Calculated properties

crystal  symmetry  measured  functional  remark  calculated energy band gap [eV]
Sc2Te2Se  Fddd  -  hybrid DFT (HSE06)  -  0.76
Ni23Ge6Se4  Cm  -  r2SCAN+rVV10  -  0.00
CuZnSc2GaO6  R3m  -  hybrid DFT (HSE06)  -  2.97
orthorhombic PbTiO4  #29  -  QSGW  -  3.45
tetragonal Ca17PbO18  #123  -  an optimally tuned hybrid with spin-orbit coupling  -  3.39
Ba3MgCdAs2Se2  R3m  -  DD-RSH-CAM with spin-orbit coupling  -  1.92
Ge17Se2  P-3m1  -  hybrid DFT (HSE06)  -  0.66
hexagonal DyNiTl  #189  -  DFT (r2SCAN)  4f levels left out  0.00
tetragonal KLaMgTeO6  #82  -  HSEsol  -  4.86
Ca3SiO  Pnma  band gap 0.87 eV (powder, diffuse reflectance)  hybrid DFT (HSE06)  -  0.61
monoclinic lithium dimolybdate (Li2Mo2O7)  #15  -  r2SCAN+U+rVV10  -  3.98
monoclinic Rb2HfO2(O2)  #15  -  PBE0  -  6.10